Task: estimate the r²SCAN result for Sc$_{3}$CuO (space group Cmcm, no. 63) (at 4.5 GPa).
Answer: lattice constant a 3.260 Å, lattice constant b 11.14 Å, lattice constant c 8.562 Å, density 4.581 g/cm³, mean distance to the nearest neighbour 2.322 Å and shortest distance from Cu to its first shell of neighbours 2.666 Å

Task: estimate the r²SCAN result for Ti3TaNb2GeSi2 (space group Amm2).
Answer: lattice constant a 3.553 Å, lattice constant b 11.83 Å, lattice constant c 6.849 Å, density 7.375 g/cm³ and mean distance to the nearest neighbour 2.589 Å

Q: What does r²SCAN give for Ga$_{3}$AlBP$_{5}$ (space group R3m, no. 160)?
A: The lattice constant a is 3.740 Å, the lattice constant c is 46.17 Å, the density is 3.579 g/cm³ and the mean distance to the nearest neighbour is 2.243 Å.

Task: estimate the r²SCAN result for IrCo$_{4}$Ni$_{2}$ (space group R3m, no. 160) (-1% biaxial strain in the (0001) plane).
Answer: lattice constant a 2.526 Å, lattice constant c 42.95 Å, density 11.45 g/cm³, mean distance to the nearest neighbour 2.467 Å, shortest distance from Co to its first shell of neighbours 2.447 Å and longest distance from Co to its first shell of neighbours 2.630 Å

Task: estimate the r²SCAN result for Ti$_{4}$CdC$_{3}$ (space group P6$_{3}$/mmc, no. 194).
Answer: lattice constant a 3.094 Å, lattice constant c 24.29 Å, density 5.608 g/cm³ and mean distance to the nearest neighbour 2.222 Å

As measured, unstrained VCo3 (Pm-3m) has a = 3.564 Å (polycrystal, X-ray diffraction).
Task: estimate the r²SCAN result for VCo3 (space group Pm-3m) (+3% biaxial strain in the (111) plane).
Answer: lattice constant a 3.531 Å, density 8.598 g/cm³, mean distance to the nearest neighbour 2.461 Å, shortest distance from Co to its first shell of neighbours 2.461 Å, longest distance from Co to its first shell of neighbours 2.532 Å and strain normal to the (111) plane -1.377 %

Measurements on CH2ClI (Pna21) find a = 7.967, b = 4.87, c = 21.351 Å (180 K, diffraction, on the paper's own axes).
Q: What does r2SCAN+D3(BJ) give for CH$_{2}$ClI (space group Pna2$_{1}$, no. 33) (-0.5% biaxial strain in the (001) plane)?
A: The lattice constant a is 7.966 Å, the lattice constant b is 4.624 Å, the lattice constant c is 21.39 Å, the density is 2.974 g/cm³, the mean distance to the nearest neighbour is 1.435 Å and the shortest distance from Cl to its first shell of neighbours is 1.767 Å.

Q: What does r²SCAN give for BaPbTiNbO$_{6}$ (space group I4/mmm, no. 139) (at 1.5 GPa)?
A: The lattice constant a is 5.682 Å, the lattice constant c is 16.07 Å, the density is 7.441 g/cm³, the mean distance to the nearest neighbour is 2.154 Å, the shortest distance from O to its first shell of neighbours is 1.998 Å and the longest distance from O to its first shell of neighbours is 2.020 Å.

Q: What does r²SCAN give for HfTa$_{2}$TiO$_{8}$ (space group P2/m, no. 10) (at 7.5 GPa)?
A: The lattice constant a is 4.738 Å, the lattice constant b is 3.071 Å, the lattice constant c is 9.416 Å, the density is 8.680 g/cm³, the mean distance to the nearest neighbour is 1.992 Å and the shortest distance from Hf to its first shell of neighbours is 2.042 Å.

Q: What does HSE06 give for ScAgCr2O8 (space group I-4m2) (at 4 GPa)?
A: The lattice constant a is 6.935 Å, the lattice constant c is 6.026 Å, the density is 4.410 g/cm³, the mean distance to the nearest neighbour is 1.732 Å, the shortest distance from Cr to its first shell of neighbours is 1.631 Å and the longest distance from Cr to its first shell of neighbours is 1.633 Å.

Task: estimate the r²SCAN result for V$_{9}$Nb$_{2}$ (space group C2/m, no. 12) (at 12 GPa).
Answer: lattice constant a 14.09 Å, lattice constant b 4.190 Å, lattice constant c 4.989 Å, density 7.263 g/cm³, mean distance to the nearest neighbour 2.540 Å and shortest distance from Nb to its first shell of neighbours 2.600 Å

Experimentally, unstrained RhPdO2 (R-3m) has a = 3.021, c = 18.083 Å (powder X-ray diffraction).
Q: What does r²SCAN give for RhPdO$_{2}$ (space group R-3m, no. 166) (-0.8% uniaxial strain along [0001])?
A: The lattice constant a is 3.050 Å, the lattice constant c is 17.96 Å, the density is 8.306 g/cm³, the mean distance to the nearest neighbour is 1.998 Å, the shortest distance from Pd to its first shell of neighbours is 1.988 Å and the longest distance from Pd to its first shell of neighbours is 1.988 Å.

Task: estimate the r2SCAN+rVV10 result for SnVPt$_{2}$Se$_{8}$ (space group P2/m, no. 10).
Answer: lattice constant a 6.478 Å, lattice constant b 3.704 Å, lattice constant c 11.16 Å, density 7.388 g/cm³, mean distance to the nearest neighbour 2.535 Å and β of the conventional cell 90.17 °

In experiments on CsPbBr3 (orthorhombic, Pnma), the density is 4.87 g/cm³ (300 K).
Q: What does r²SCAN give for CsPbBr$_{3}$ (space group P4/mbm, no. 127)?
A: The lattice constant a is 8.217 Å, the lattice constant c is 6.040 Å, the density is 4.721 g/cm³ and the mean distance to the nearest neighbour is 3.145 Å.

Q: What does r²SCAN give for W$_{2}$Nb$_{2}$C$_{3}$ (space group C2/m, no. 12)?
A: The lattice constant a is 10.15 Å, the lattice constant b is 3.095 Å, the lattice constant c is 5.388 Å, the density is 11.69 g/cm³, the mean distance to the nearest neighbour is 2.146 Å and the β of the conventional cell is 98.49 °.

Task: estimate the r²SCAN result for V$_{6}$Cr$_{5}$Al (space group Immm, no. 71).
Answer: lattice constant a 4.106 Å, lattice constant b 5.852 Å, lattice constant c 12.44 Å, density 6.585 g/cm³ and mean distance to the nearest neighbour 2.501 Å

As measured, CaCu2O3 (orthorhombic buckled two-leg ladder, Pmmn) has a = 9.949 Å (10 K, Pmmn setting, neutron powder diffraction, on the paper's own axes).
Q: What does r²SCAN give for CaCu$_{2}$O$_{3}$ (space group Pmmn, no. 59) (-0.5% biaxial strain in the (001) plane)?
A: The lattice constant a is 4.053 Å, the lattice constant b is 10.07 Å, the lattice constant c is 3.570 Å, the density is 4.904 g/cm³, the mean distance to the nearest neighbour is 1.926 Å and the shortest distance from O to its first shell of neighbours is 1.855 Å.

Q: What does r2SCAN+D3(BJ) give for C$_{6}$HF$_{5}$O (space group Cc, no. 9)?
A: The lattice constant a is 21.14 Å, the lattice constant b is 5.649 Å, the lattice constant c is 16.25 Å, the density is 2.130 g/cm³, the mean distance to the nearest neighbour is 1.280 Å and the β of the conventional cell is 117.4 °.

Q: What does r²SCAN give for Ni5Ge (space group C2/m) (-1% biaxial strain in the (100) plane)?
A: The lattice constant a is 7.815 Å, the lattice constant b is 3.524 Å, the lattice constant c is 4.906 Å, the density is 9.418 g/cm³, the mean distance to the nearest neighbour is 2.434 Å and the shortest distance from Ni to its first shell of neighbours is 2.425 Å.

Task: estimate the r²SCAN result for Sr$_{2}$YO$_{3}$ (space group P-3m1, no. 164) (P-3m1 order with 33% unlike pairs).
Answer: lattice constant a 3.526 Å, lattice constant c 8.789 Å, density 5.479 g/cm³ and mean distance to the nearest neighbour 2.458 Å

When unstrained SrCu2O2 (I41/amd) is measured, a = 5.48, c = 9.82 Å and the density is 5.54 g/cm³ (single crystal, X-ray density, X-ray diffraction).
Q: What does r²SCAN give for SrCu2O2 (space group I41/amd) (+2% biaxial strain in the (001) plane)?
A: The lattice constant a is 5.565 Å, the lattice constant c is 9.710 Å, the density is 5.448 g/cm³, the mean distance to the nearest neighbour is 1.959 Å, the shortest distance from Sr to its first shell of neighbours is 2.439 Å and the longest distance from Sr to its first shell of neighbours is 2.783 Å.

Q: What does r²SCAN give for Nb$_{3}$W$_{3}$Mo$_{2}$ (space group Cmm2, no. 35) (+2% uniaxial strain along [100])?
A: The lattice constant a is 3.263 Å, the lattice constant b is 4.509 Å, the lattice constant c is 18.11 Å, the density is 12.74 g/cm³, the mean distance to the nearest neighbour is 2.757 Å and the shortest distance from Nb to its first shell of neighbours is 2.783 Å.

Task: estimate the r²SCAN result for V$_{2}$Au (space group C2/m, no. 12) (-0.5% biaxial strain in the (100) plane).
Answer: lattice constant a 9.411 Å, lattice constant b 3.155 Å, lattice constant c 6.165 Å, density 11.37 g/cm³, mean distance to the nearest neighbour 2.547 Å and shortest distance from V to its first shell of neighbours 2.461 Å

Experimentally, unstrained CuGaSnSe4 (tetragonal) has a density of 5.42 g/cm³ (calculated from X-ray cell).
Q: What does HSE06 give for CuGaSnSe$_{4}$ (space group I-4, no. 82) (-1% biaxial strain in the (001) plane)?
A: The lattice constant a is 5.599 Å, the lattice constant c is 11.22 Å, the density is 5.361 g/cm³, the mean distance to the nearest neighbour is 2.445 Å, the shortest distance from Cu to its first shell of neighbours is 2.448 Å and the longest distance from Cu to its first shell of neighbours is 2.448 Å.